Crystal  Space group  System  measured  Theory  Remark  Result
cubic ZrHf3N4  Pm-3m  -  -  r2SCAN+rVV10  -  DOS within ~0.4 eV of EF 0.299 states/eV per atom
trigonal Sn5SiGe6  P31m  neutral Sn vacancy defect (site 1 of 2), 36-site supercell, all Δμ = 0 relative to the elemental phases  -  GGA-PBEsol  doubtful  formation enthalpy 2.17 eV
Ga2TeSe  P3m1  neutral Ga-on-Te antisite (site 2 of 2), 32-atom cell  -  PBE+D3(BJ)  -  mean outward relaxation of the nearest neighbours around the defect -0.296 Å; maximum change in position of a host atom 0.296 Å
orthorhombic SnGeSe2  Pmc2_1  free-standing 2D crystal, N = 2 layers  -  PBE0@PBE  doubtful  electron affinity 2.82 eV
orthorhombic CoBr2Cl  Cmcm  -  -  rev-vdW-DF2  -  average nearest-neighbor distance around Br (CN = 2) 2.397 Å
orthorhombic V2O5(010) slab  Pmmn  17.3 Å thick  -  GGA-PBEsol  -  γ_surf 0.68 J m⁻²
rhombohedral Sb  R-3m  neutral Sb vacancy, 32-atom cell  -  r²SCAN  -  DOS within ~0.4 eV of EF 0.294 states/eV per atom
monoclinic GaIn4P4As(010) slab  Cm  4.1 Å thick  -  HSE06@PBE  -  calculated direct band gap 2.308 eV
monoclinic Ni2MoFe2  C2/m  -  -  PET-OMat-S (machine-learned potential)  -  Hill shear modulus 66.95 GPa; VRH-averaged elastic modulus E 179.7 GPa; maximum zone-centre vibrational frequency of the computational cell 277.2 1/cm; mixing energy relative to Fe3Ni2 and Mo3Ni2 in the C2/m structure 66.85 meV atom⁻¹; νH 0.342; longitudinal sound velocity vl (polycrystalline) 5.578 km/s
VSi2  -  thin film exposing the (0001) face, thickness ~11 Å, Ti replacing the outermost V atoms  -  GGA-PBEsol  doubtful  mean distance to the closest neighbouring atom 2.498 Å; vertical height h between the lowest and highest atoms 8.691 Å; nearest-neighbor distance between a substituted site and the rest of the film 2.573 Å
trigonal HfZrS2Se2  P-3m1  Cl atom occupying a S lattice site, on 1 of 8 sublattice sites  -  PBE+D3(BJ)  -  unit-cell edge length a 3.667 Å; lattice parameter c 11.86 Å; avg. dopant–NN distance (3 neighbors) 2.681 Å; volume change per atom -0.002 %
Co2NiSi6  Immm  (100) surface, 5.6 Å film  -  GGA-PBEsol  -  mean distance to the closest neighbouring atom 2.286 Å; slab thickness between the outermost nuclei 3.775 Å; shortest nearest-neighbor distance 2.276 Å
orthorhombic MoWSi4(010) slab  Cmmm  15.6 Å thick  -  r2SCAN+rVV10  -  DOS within ~0.2 eV of EF 0.210 states/eV per atom
cubic In  Im-3m  -  In (I4/mmm): volume = 26.02 Å³/atom (diffraction)  GGA-PBE  -  volume 27.3 Å³ per atom
orthorhombic TiZrSi2(010) slab  Pmc2_1  5.1 Å thick  -  GGA-PBEsol  -  mean distance to the closest neighbouring atom 2.509 Å; slab thickness between the outermost nuclei 4.216 Å; shortest nearest-neighbor distance 2.392 Å
cinnabar-type HgSe(10-10) slab  -  6.2 Å thick  bulk HgSe (F-43m): band gap = 0.0 eV (zero-gap material)  r2SCAN+rVV10  -  calculated direct band gap 1.263 eV
trigonal TiHfS4  P-3m1  Sb atom occupying a Hf lattice site, 25% Sb doping  -  PBE+D3(BJ)  doubtful: the moment doesn't fit the electron count, so bands are partly filled on this k-mesh  net magnetic moment of the simulation cell (spin only) 0.555 Bohr magnetons; largest on-site spin moment 0.090 Bohr magnetons
tetragonal YOI  P4/nmm  -  -  PBE+D3(BJ)  -  Hill shear modulus 25.15 GPa; VRH-averaged elastic modulus E 61.23 GPa; elastic stiffness constant C11 131.6 GPa; elastic stiffness constant C12 29.35 GPa; elastic stiffness constant C13 12.75 GPa; elastic stiffness constant C33 31.26 GPa
MoSeTe  P3m1  neutral Te vacancy (site 1 of 4), 36-atom cell  -  r2SCANh  -  calculated largest Eg near the Fermi energy 0.452 eV; calculated electronic gap between occupied and empty levels 0.452 eV
PtIn2  Fm-3m  -  a = 6.366 Å (cubic)  GGA-PBEsol  -  unit-cell edge length a 6.360 Å
BAlSb2  R3m  (11-20) surface, 6.1 Å film  -  GGA-PBE  -  electron work function 4.06 eV
trigonal NiPtTe2  P-3m1  neutral Te-on-Pt antisite defect, 36-site supercell, all Δμ = 0 relative to the elemental phases  -  MACE-MPA-0 (machine-learned potential)  -  formation enthalpy 2.25 eV
Ti2Cl3Br3  R3  -  -  optB88-vdW  -  DOS within ~0.2 eV of EF 0.731 states/eV per atom; spin polarization near EF 99.99 %; largest on-site spin moment 0.897 Bohr magnetons
monoclinic MoW4S10  Cm  neutral Mo-on-S antisite defect (site 2 of 10), 30-atom simulation cell  -  LDA  -  net magnetic moment of the simulation cell (spin only) 2 Bohr magnetons; largest on-site spin moment 1.703 Bohr magnetons
rhombohedral Pb4S3Se  R-3m  -  -  HSE03  -  calculated direct band gap 0.604 eV
cubic LiNaO  F-43m  -  -  r²SCAN  doubtful: the cell and its end members may not have kept one structure  mixing energy relative to Na2O and Li2O in the Fm-3m structure 134.1 meV atom⁻¹
RuCoAl2  P4/mmm  -  -  SevenNet-0 (machine-learned potential)  -  lowest Γ-point phonon frequency excluding acoustic modes (imaginary reported as negative) 117.0 1/cm
rhombohedral graphite (C)  -  free-standing 2D crystal, N = 2 layers  -  rev-vdW-DF2  -  cleavage energy 0.38 J m⁻²
rutile SnO2  P42/mnm  neutral O vacancy, 24-atom cell, Sn-rich  -  SevenNet-l3i5 (machine-learned potential)  -  formation enthalpy 1.76 eV
α-AlCaF5  -  In atom occupying an Al lattice site, on 1 of 4 sublattice sites  -  GGA-PBE  doubtful  substitution energy E_sub 4.34 eV
monoclinic MoTiWS6  Cm  free-standing 2D crystal, 1L  -  PBE+D3(BJ)  -  formation energy from the elements -0.94 eV/atom
hexagonal WNbSe2Te2  P-6m2  Br atom occupying a Se lattice site, on 1 of 8 sublattice sites  -  rev-vdW-DF2  doubtful: it includes the strain energy of another functional's geometry  substitution energy E_sub 0.86 eV